Calculated properties

rhombohedral CuSbSeTe in #166 | PET-OMat-S+D3(BJ) (machine-learned potential) | average volume per atom 24.7 Å³/atom
InSb in P63/mmc, at 1 GPa | MACE-MPA-0 (machine-learned potential) | average volume per atom 28.4 Å³/atom; vs lab value: InSb (F-43m) at ambient pressure: volume 34.12 Å³/atom (diffraction)
tetragonal Ru2Cu7Al3 in #119, (001) biaxial strain, ε = +2% | r2SCAN | average volume per atom 12.5 Å³/atom
Ba2Cu2NiO2Se2 in I4/mmm | r2SCAN | average volume per atom 18.4 Å³/atom
rhombohedral ordered Ge0.875Si0.125C in #160, at 1.5 GPa | r²SCAN+rVV10 | average volume per atom 12.1 Å³/atom
monoclinic CH7P7O4 in #7, (100) biaxial strain, ε = +2% | HSE06+D3 | average volume per atom 15.3 Å³/atom
rhombohedral arsenic(III) telluride, uniaxial strain ∥ [0001]: +2.4% | rev-vdW-DF2 | average volume per atom 28.4 Å³/atom; vs lab value: unstrained As2Te3 (C2/m): volume 28.47 Å³/atom (diffraction)
orthorhombic LaInHgS3 in #63, uniaxial strain ∥ [100]: -1% | PBEsol | average volume per atom 27.0 Å³/atom
cubic ReFe2Al in #216 | r²SCAN-L | average volume per atom 12.7 Å³/atom
hexagonal CsRbNaAs in #186, at 4 GPa | HSE06 | average volume per atom 31.8 Å³/atom
3R-gallium(II) selenide, uniaxial strain ∥ [1-100]: +2.4% | r²SCAN+D3(BJ) | average volume per atom 24.8 Å³/atom; vs lab value: unstrained GaSe (P63/mmc): volume 24.13 Å³/atom (diffraction)
orthorhombic Cu5CoPd3Pt in #25 | MACE-MPA-0 (machine-learned potential) | average volume per atom 13.4 Å³/atom